Task: estimate the r2SCAN result for Ca2NbN3 (space group C2/c) (remark: doubtful).
Answer: reciprocal of the direction-averaged inverse hole effective mass 2.190 m0

Q: What does r2SCAN give for Pd3NiSn2Sb6 (space group R-3)?
A: The formation enthalpy is -0.3 eV/atom.

Task: estimate the LDA result for Fe6CoNi (space group P-6m2) (remark: doubtful).
Answer: spin polarisation near the Fermi level -39.47 %

Q: What does PBEsol give for PdSe2 (space group Pa-3)?
A: The electronic DOS in a window of about ±0.4 eV centered on the Fermi energy is 0.565 states/eV per atom.

Q: What does r2SCAN+D3(BJ) give for α-tetrathiafulvalene (C6H4S4) (space group P21/c) (under an applied pressure of 2 GPa)?
A: The longest C–X distance (X = first-shell neighbor) is 1.349 Å and the relative volume change is -10.28 %.

Q: What does PBEsol give for PbCdSe2 (space group P3m1) (under an applied pressure of 8 GPa)?
A: The calculated lowest direct band-gap energy E_dir is 0.768 eV.

Task: estimate the r2SCAN result for silver metasilicate (space group P212121).
Answer: cell volume per atom 13 Å3/atom
In the lab, it shows a volume of 13.35 Å³/atom (diffraction).

Task: estimate the r2SCAN result for W2Si (space group P-31m) ((0001)-plane biaxial strain: +1%).
Answer: reflectivity at 589 nm 49.62 %, refractive index at 589 nm 4.456, absorption index k at 589 nm 2.369, refractive index at 193 nm 1.639 and absorption index k at 193 nm 2.682